| crystal | space group | system | functional | computed minimum vertical band gap [eV] | expt. |
|---|---|---|---|---|---|
| SnSSe | P3m1 | - | PBE0@PBE | 2.249 | - |
| BiSbTe₃ | P2/m, No. 10 | 2D slab, 2 layers | PBE+D3(BJ) | 0.484 | - |
| wurtzite ZnO | P6₃mc, No. 186 | - | SCAN | 1.173 | band gap 3.44 eV (0 K) |
| InGa₂Al₂Sb₅ | R3m, No. 160 | (112̄0) face, 8.8 Å film | GGA-PBE | 1.084 | - |
| Al₂O₃ | Pbcn, No. 60 | - | HSE | 7.280 | Al2O3 (R-3c): band gap 8.8 eV |
| zinc-blende GaN | - | - | GGA-PBE | 1.544 | band gap 3.23 eV (cubic, 300 K) |
| marcasite-type OsP2 | Pnnm | (010) surface, 11.8 Å film | HSE | 1.314 | - |
| Si | Ia3̄, No. 206 | (001) face, 6.7 Å film, hydrogen-capped | HSE | 1.766 | bulk Si (BC8, Ia-3): band gap 0.03 eV (direct) |